DFT results

Formula; Space group; experiment; Method; Remark; Average volume per atom [A^3/atom]
RuRhAl2; P4/mmm; -; DFT-PBE; -; 13.5
w-InN; -; volume = 15.39 Å³/atom (diffraction); DFT-PBE; -; 16.0
wurtzite GaSb; P63mc; -; PET-MAD-S 1.6 (machine-learned potential); -; 28.9
ZrTa2C3; Immm; -; SevenNet-0 (machine-learned potential); -; 11.8
MgZn4O5; I-4; -; DFT-PBEsol; -; 11.8
HfZr3Se4S4; C2; -; DFT (LDA); -; 23.2
GeSiO4; Cc; -; rigid-ion Morse (force field); doubtful: it relaxed to a cell whose proportions differ from the given one's by over 8%; 21.0
AlInGa6N8; Cm; -; PET-MAD-S 1.6+D3(BJ) (machine-learned potential); -; 11.6